First-principles data

formula  symmetry  system  functional  remark  cell volume per atom [A^3/atom]  experiment
YScSe2O6F2  Pm  -  DFT (PBEsol)  -  15.3  -
Mo4S7Se  Cm  -  GFN1-xTB (tight binding)  doubtful: it relaxed to a cell whose proportions differ from the given one's by over 8%  18.2  -
ordered Sc0.5Ga0.25Al0.25N  P4/mmm  -  WC  -  10.3  -
WC-type ruthenium monoboride  -  -  DFT (PBEsol)  -  9.9  -
selenium(IV) oxide  Aea2  -  r2SCAN+rVV10  -  15.6  SeO2 (P42/mbc): volume 14.58 Å³/atom (139 K, diffraction)
defect chalcopyrite CdAl2Te4  -  -  PET-OMat-S (machine-learned potential)  -  33.8  -
AgAlO2  I-42d  -  HSE06 hybrid DFT  -  12.7  AgAlO2 (P63/mmc): volume 11.09 Å³/atom (diffraction)
ZnVN2  R-3m  -  PET-OMAD-S (machine-learned potential)  -  9.1  -
ZrZnGe2  P4/nmm  -  r2SCAN meta-GGA  -  17.2  -
TiNbAu  P-3m1  -  DFT-LDA  -  16.2  -
distrontium stannate  Cmce  -3% isotropic strain within the (100) plane  mBEEF  -  14.6  -
CaAl2P2  R-3m  -  PET-OMAD-S (machine-learned potential)  -  20.9  -
LuTiNO2  I2_12_12_1  -  r2SCAN meta-GGA  -  11.3  -
CoCu5  Cmmm  -  vdW-DF2  -  13.0  -
CsKPdGe2  P-6m2  +2% isotropic strain within the (10-10) plane  DFT (PBEsol)  -  42.1  -
NiAu2Zn3  P4/mmm  -  SevenNet-0 (machine-learned potential)  -  14.8  -